Calculated properties

- CdN2RbY (P-4m2, No. 115): HSE06 hybrid DFT calculated band gap 1.00 eV
- O4SiZr (I-4m2, No. 119), (001) plane strained biaxially by -1.2%: DFT (PBE) calculated band gap 3.33 eV; vs measured: unstrained O4SiZr (I41/amd): band gap = 7.1 eV (estimate from synchrotron-excited luminescence spectra)
- La2CoTiO6 (Fm-3m): HSE06 hybrid DFT (remark: not the ground state) calculated band gap 0.00 eV
- Al2O6SnZn (P-3m1, No. 164), (0001) plane strained biaxially by -1%: B3LYP calculated band gap 0.65 eV
- O8Si3Ti (C2, No. 5): HSE06 hybrid DFT calculated band gap 6.26 eV
- S2Se2SiSn, isolated sheet, +1.5% in-plane biaxial strain: DFT-LDA (remark: doubtful: the gap is so narrow that the bands may be crossed or inverted) calculated band gap 0.06 eV
- Ge2SSe, isolated sheet: HSE06 hybrid DFT calculated band gap 1.45 eV
- CdCl2, sheet: HSE06@PBE calculated band gap 5.18 eV
- Al5B2N7 (R3m, No. 160): DFT-LDA calculated band gap 2.98 eV
- GeSi4 (R-3m): HSEsol calculated band gap 1.04 eV; vs measured: Si0.8Ge0.2 (alloy, amorphous): optical gap = 1.62 eV (film, hydrogenated (a-Si1-xGex:H), glow discharge)
- Pd3Rb2Se4 (Fddd, No. 70), +0.5% strain applied along the [010] axis: HSE06 hybrid DFT calculated band gap 1.69 eV
- AlTaO4 (aluminum orthotantalate) (P-4m2, No. 115), under 3 GPa: HSE06@PBE calculated band gap 5.08 eV
- sulvanite-type copper tantalum sulfide, lattice fixed to that of Cu3TaSe4: DFT-LDA calculated band gap 1.83 eV; vs measured: unstrained Cu3TaS4 (P-43m): band gap = 2.75 eV (powder, optical measurement)
- Br2H2K2Sr (P4/mmm, No. 123): PBE+D3 calculated band gap 2.97 eV
- Br2P2TlV (P-6m2, No. 187): PBE+D3(BJ) calculated band gap 0.00 eV
- Br6PbSnTl2 (P4/m, No. 83), under 4 GPa: HSEsol calculated band gap 0.80 eV
- B2NP (R3m, No. 160), (0001) plane strained biaxially by +1%: HSE06@PBE calculated band gap 1.32 eV
- willemite-II trisilicon tetranitride, (001) plane strained biaxially by +1%: SCAN calculated band gap 4.59 eV; vs measured: unstrained Si3N4 (amorphous): band gap = 5.0 eV (298 K)
- Ba3CdOP2 (P4/mmm, No. 123), lattice fixed to that of Ba3ZnP2O: PBEsol+U calculated band gap 0.41 eV
- HfMoP2 (P-3m1, No. 164), +3.6% strain applied along the [11-20] axis: DFT (PBE) calculated band gap 0.00 eV
- B1 sodium bromide: HSE06 hybrid DFT calculated band gap 5.44 eV; vs measured: band gap = 7.5 eV (NaCl structure, approximate value)
- Be3Bi2PTl (P-6m2, No. 187): DFT (PBEsol) calculated band gap 0.00 eV
- BaCaO6Ti2 (P4/mmm, No. 123), under 4 GPa: GLLB-SC calculated band gap 3.93 eV
- Co2Fe3MnNi2 (Fmmm, No. 69), (001) plane strained biaxially by +1%: DFT (PBE) calculated band gap 0.00 eV
- N6TiZr5 (Pmmm, No. 47): AM05 calculated band gap 0.00 eV
- β-quartz silicon(IV) oxide, under 2.5 GPa: HSE06 hybrid DFT calculated band gap 7.34 eV; vs measured: SiO2 (quartz, P3121) at ambient pressure: band gap = 9.0 eV (approximate)
- cubic potassium tantalum oxide, initialized in the P4/mbm phase: HSE06@PBE calculated band gap 3.92 eV; vs measured: band gap = 3.5 eV (powder, diffuse reflectance)
- Ca3Mn2O7 (Cmcm, No. 63), (001) plane strained biaxially by -1.2%: DFT (PBEsol) calculated band gap 0.34 eV; vs measured: unstrained Ca3Mn2O7 (Cmc21): band gap = 1.29 eV (polycrystal, 295 K, diffuse reflectance)
- As4Ga3In (R3m, No. 160): r2SCAN+rVV10 (remark: doubtful: the gap is so narrow that the bands may be crossed or inverted) calculated band gap 0.10 eV; vs measured: In0.25Ga0.75As (alloy, F-43m): band gap = 1.18 eV (film, strained on GaAs, optical measurement)
- CuAu-ordered Ga2PAs (P-4m2): DFT (PBE) calculated band gap 0.81 eV; vs measured: Ga2PAs (alloy, F-43m): band gap = 2.0 eV (300 K)
- AgPd2Sn (Pmm2): DFT (PBEsol) calculated band gap 0.00 eV
- wurtzite aluminium antimonide: DFT (PBEsol) calculated band gap 0.98 eV; vs measured: AlSb (phase not stated): band gap = 1.65 eV (77 K, indirect)